[SCAN] MgZn3S3Te (space group P3m1): calculated smallest direct gap = 0.740 eV
[HSE06+D3] C16H4Cl4N4 (space group P-1), pressure: 1 GPa: calculated smallest direct gap = 2.349 eV
[HSE06] MgZn5Se6 (space group R32): calculated smallest direct gap = 1.608 eV, median energy of the optical transitions = 6.045 eV
[PBEsol+D3(BJ)] C6H6N2O2Te (space group P-1), +2% (001) biaxial strain: calculated smallest direct gap = 2.305 eV
[HSE06+D3(BJ)] C4H3BrN2 (space group P2_1/c), pressure: 2 GPa: calculated smallest direct gap = 4.369 eV
[r2SCANh] BaSi7P10 (space group P1): calculated smallest direct gap = 1.585 eV
[evGW0@r2SCAN] SrPbW2S8 (space group I-4): calculated smallest direct gap = 2.337 eV
[HSE06] HfWO5 (space group Cm): calculated smallest direct gap = 2.155 eV
[HSE06+D3(BJ)] C10H2Cl2O2S2 (space group P2_1/c), pressure: 6 GPa: calculated smallest direct gap = 0.910 eV
[r2SCAN+D3(BJ)] CClN (space group P4/nmm): calculated smallest direct gap = 6.531 eV
[B1WC] In4Te2SeS (space group R3m): calculated smallest direct gap = 0.796 eV
[HSE06] Sr3SiH2 (space group Cmcm): calculated smallest direct gap = 0.815 eV
[PBE0] Tl2PdS2 (space group Cmc2_1): calculated smallest direct gap = 1.486 eV
[HSE03] rutile (titanium dioxide): calculated smallest direct gap = 3.079 eV [experimental value: smallest direct gap = 3.2 eV (rutile)]
[GW (G₀W₀@HSE06)] InSb3S2Te4 (space group Pm), +1% (001) biaxial strain: calculated smallest direct gap = 1.094 eV
[HSE06] 8H-silicon carbide (space group P6_3mc), applied [11-20]–[1-100] shear of +5.4%: calculated smallest direct gap = 3.680 eV, median energy of the optical transitions = 8.854 eV, energy relative to the unstrained cell = 19.16 meV/atom, shear stress = 11.06 GPa [experimental value: unstrained SiC (3C, F-43m): smallest direct gap = 6.0 eV (298 K)]
[r2SCAN] NaCaAs (space group F-43m), on the lattice of NaCaP: calculated smallest direct gap = 2.281 eV
[rVV10] C8H14O4 (space group P1) (remark: doubtful: the cell may not be fully relaxed): calculated smallest direct gap = 5.001 eV
[HSE06] scheelite-type barium tungstate: calculated smallest direct gap = 6.379 eV
[LDA] tin dioxide (SnO2), sheet: calculated smallest direct gap = 3.456 eV
[HSE06] Hf2PtNiSi2 (space group R3m), in the Ti2PtNiSi2 lattice: calculated smallest direct gap = 1.856 eV
[evGW@r2SCAN] hafnium oxide (HfO2) (space group Pbcn): calculated smallest direct gap = 7.367 eV [experimental value: HfO2 (phase not stated): smallest direct gap = 5.9 eV]
[HSE06] 2H-ScCuO2 (space group P63/mmc), +3% shear strain between [11-20] and [1-100]: calculated smallest direct gap = 3.792 eV, energy relative to the unstrained cell = 2.805 meV/atom, shear stress = 2.326 GPa [experimental value: unstrained ScCuO2 (3-layer polytype, R-3m): optical gap = 3.88 eV (powder, UV-vis absorption spectra)]
[HSE06] K2Au2SnTe4 (space group C222): calculated smallest direct gap = 0.847 eV, median energy of the optical transitions = 4.178 eV
[HSE06+D3(BJ)] Pd3V2S8 (space group P-3m1): calculated smallest direct gap = 2.388 eV, hole mass (harmonic mean over directions) = 1.035 m_e
[B3LYP] Ga4P3Bi (space group I-42m): calculated smallest direct gap = 1.506 eV, median energy of the optical transitions = 4.677 eV
[DD-PBE0] K2SrCdSb2 (space group P-4m2), in the Rb2SrCdSb2 lattice: calculated smallest direct gap = 1.073 eV
[LDA (VWN)] GaInPAs (space group Pmm2) (remark: doubtful: the gap is so narrow that the bands may be crossed or inverted): calculated smallest direct gap = 0.081 eV
[HSE06] LiHfIrGe (space group F-43m): calculated smallest direct gap = 2.430 eV, hole mass (harmonic mean over directions) = 0.579 m_e, shear modulus (Hill average) = 84.79 GPa, Young's modulus (Hill average) = 218.0 GPa, elastic constant C11 = 237.7 GPa, elastic constant C12 = 134.9 GPa
[optPBE-vdW] Pb2HgSTeSe (space group Cm): calculated smallest direct gap = 0.690 eV
[HSE06] wurtz-kesterite Ag2ZnSiS4: calculated smallest direct gap = 3.083 eV, hole mass (harmonic mean over directions) = 0.863 m_e [experimental value: optical gap = 3.28 eV (at an unstated temperature, by diffuse reflectance spectroscopy)]
[HSE06+D3] C2H7N3O2 (space group P-1), -2.4% (010) biaxial strain: calculated smallest direct gap = 5.156 eV, hole mass (harmonic mean over directions) = 3.229 m_e, energy relative to the unstrained cell = 1.402 meV/atom, mean in-plane stress, positive in tension = -0.871 GPa